First-principles data

With r²SCAN+SOC, we obtain for GaSb [I4mm] (at 1.5 GPa) a density of states at the Fermi level of 0.484 states/eV per atom and a ⟨vF⟩ of 8.598 10⁵ m/s.
With PET-OMat-S (machine-learned potential), we obtain for Hf3W3CN5 [P3m1, #156] a min. optical phonon freq. at Γ (imag. as negative) of 60.24 cm^-1.
Calculations on Ga2SeS [P3m1] with PBE+D3(BJ) yield a V/N of 23.2 Å³ per atom.
With DFT (LDA), we obtain for AgInSn [Cm, #8] (constrained to the CuInSn lattice) an average DOS within approximately ±0.2 eV of the Fermi level of 0.314 states/eV per atom and a ⟨vF⟩ of 11.65 10⁵ m/s.
In experiments on SiC (P63mc), the band gap is 3.03 eV (6H, 300 K). With HSE06@PBE, we obtain for 6H-silicon carbide [P63mc, #186] a theoretical band-gap energy of 2.97 eV.
Experimentally, unstrained Na2NiTiO4 (NaFeO2 type, R-3m) has a density of 4.29 g/cm³ (X-ray density). Calculations on Na2NiTiO4 [P2/m, #10] (+1.5% (100) biaxial strain) with DFT-PBE yield a lattice parameter a of 5.196 Å, a b of 3.087 Å, a c of 5.762 Å, a theoretical density of 4.113 g/cm3, a mean nearest-neighbour distance of 2.106 Å and a shortest Ti nearest-neighbour distance of 1.966 Å.
With DFT-PBEsol, we obtain for NaMgAlS3 [C2/c, #15] a ΔEf of -1.08 eV/atom.
Calculations on Ti3Co3GeSi2 [P-6, #174] (-2.4% [1-100] uniaxial strain) with DFT (LDA) yield an average DOS within approximately ±0.2 eV of the Fermi level of 0.700 states/eV per atom, a total energy per atom referenced to zero strain of 5.836 meV atom⁻¹ and a tension-positive uniaxial stress of -6.502 GPa.
With MACE-MPA-0 (machine-learned potential), we obtain for Ru5Ni [P-6m2] a V/N of 13.5 Å³ per atom.
Calculations on AsAl3N4 [P-43m, #215] with MACE-MPA-0 (machine-learned potential) yield a V/N of 12.1 Å³ per atom.
With DFT-PBEsol, we obtain for LaY5Al2O12 [Cm] a ΔEf of -3.53 eV/atom.
Calculations on AuFeZr2F11 [C2/m, #12] with PBE+U yield a ΔEf of -3.31 eV/atom.
Calculations on LiCdN [P21/c] with PBE+D3(BJ) (remark: doubtful: it includes the strain energy of another functional's geometry) yield a ΔEf of 0.01 eV/atom.
Calculations on Hf4S4SeTe3 [R3m, #160] with DFT-PBEsol yield a theoretical band-gap energy of 0.00 eV.
With DFT-PBEsol, we obtain for cubic perovskite BZO (+1.5% (001) biaxial strain) a total energy per atom referenced to zero strain of 6.889 meV atom⁻¹ and an average in-plane stress (tensile positive) of 5.020 GPa.
With WC, we obtain for Ni2CoSn [F-43m, #216] (remark: not the ground state) a ΔEf of 0.02 eV/atom.
With DFT-PBEsol, we obtain for platinum manganese [P4/mmm, #123] a magnetization M of 0.00 Bohr magnetons per atom.
As measured, unstrained BN (P63/mmc) has a volume of 9.04 Å³/atom (diffraction). With rev-vdW-DF2, we obtain for h-boron nitride (+2.4% [1-100] uniaxial strain) a V/N of 9.1 Å³ per atom.
In experiments on Sn (grey tin, Fd-3m) at ambient pressure, the density is 5.75 g/cm³ (293 K). With DFT-PBE, we obtain for gray tin (tin) (at a pressure of 0.5 GPa) a theoretical density of 5.416 g/cm3, a mean nearest-neighbour distance of 2.870 Å and a smallest separation between any tin atom and another atom of 2.870 Å.
As measured, unstrained Sc6FeSb2 (P-62m) has a = 7.587, c = 3.937 Å (diffraction). Calculations on Sc6FeSb2 [P-62m, #189] (-2% (0001) biaxial strain) with DFT-PBEsol yield a lattice parameter a of 7.410 Å, a c of 3.914 Å, a theoretical density of 5.078 g/cm3, a mean nearest-neighbour distance of 2.772 Å, a shortest Fe nearest-neighbour distance of 2.601 Å and a d_max from Fe to its first coordination shell of 2.601 Å.
With HSEsol, we obtain for Mg2Hg2Se3Te [Pm] a theoretical band-gap energy of 0.91 eV.
Calculations on orthorhombic perovskite calcium ruthenium trioxide (+1.6% strain along the [100] axis, no transverse cell relaxation) with DFT-PBEsol yield a magnetization M of 0.30 Bohr magnetons per atom.
Measurements on unstrained LaSO (Cmce) find a volume of 19.43 Å³/atom (diffraction). Calculations on LaSO [Cmce, #64] (-1.5% (001) biaxial strain) with DFT-r2SCAN yield a V/N of 19.1 Å³ per atom.
Calculations on InAlN2 [P3m1] with SevenNet-0 (machine-learned potential) yield a V/N of 13.2 Å³ per atom.
Calculations on FeCo2Sn3 [Cmmm, #65] (-1% [100] uniaxial strain) with DFT-PBE yield an average DOS within approximately ±0.2 eV of the Fermi level of 0.979 states/eV per atom, a spin polarisation of the electronic states near the Fermi level of -59.83 % and a max. atomic spin moment ms of 1.410 Bohr magnetons.
With WC, we obtain for MgZnSeTe [Pmm2] (+0.5% biaxial strain in the (001) plane) a V/N of 28.2 Å³ per atom.
Experimentally, unstrained LaCrGe3 (P63/mmc) has an ordered moment of 1.22 μB (for Cr, by neutron diffraction). Calculations on LaCrGe3 [P63/mmc, #194] (+1.5% [11-20] uniaxial strain) with vdW-DF-cx yield an average DOS within approximately ±0.2 eV of the Fermi level of 0.392 states/eV per atom, a spin polarisation of the electronic states near the Fermi level of -34.29 % and a max. atomic spin moment ms of 1.545 Bohr magnetons.
Calculations on NaCl-type strontium sulphide with DFT-r2SCAN yield a shear modulus (VRH average) of 35.17 GPa, an E_Hill of 86.22 GPa, an elastic stiffness constant C11 of 119.5 GPa, an elastic stiffness constant C12 of 18.85 GPa and an elastic stiffness constant C44 of 27.57 GPa.
Experimentally, unstrained AlN (P63mc) has a volume of 10.43 Å³/atom (diffraction). Calculations on wurtzite AlN [P63mc] (+1.5% biaxial strain in the (0001) plane) with MEAM (force field) yield a V/N of 10.6 Å³ per atom.
Calculations on EuSnN2 [P3m1, #156] (-3% biaxial (10-10) strain at constant perpendicular cell length) with MACE-MPA-0 (machine-learned potential) yield a total energy per atom referenced to zero strain of 16.16 meV atom⁻¹ and an average in-plane stress (tensile positive) of -5.418 GPa.
Calculations on VW2MoS8 [P3m1, #156] (at a pressure of 0.5 GPa) with DFT (LDA) yield a magnetization M of 0.00 Bohr magnetons per atom.
Calculations on AgInPBr [P2/m, #10] with PET-OMAD-S (machine-learned potential) yield a bulk modulus of 61 GPa.